With r2SCAN meta-GGA, we obtain for CrWO4 (C2/m) a calculated minimum direct band gap of 1.10 eV.
With HSE06 hybrid DFT, we obtain for Tc₂MoP₁₂ (C2/c) a calculated minimum direct band gap of 0.83 eV and a calculated SOC-corrected band gap of 0.48 eV.
Calculations on ferroelectric NbLiO₃ with HSE06 hybrid DFT yield a calculated minimum direct band gap of 5.11 eV and a calculated SOC-corrected band gap of 4.99 eV. Experiment gives it a smallest direct gap of 3.9 eV (single crystal, 298 K, direct transition) and an optical gap of 3.85 eV (optical absorption).
Calculations on K₃SbS₄ (I-43m) with HSE06 hybrid DFT yield a calculated minimum direct band gap of 3.50 eV and a calculated SOC-corrected band gap of 3.35 eV.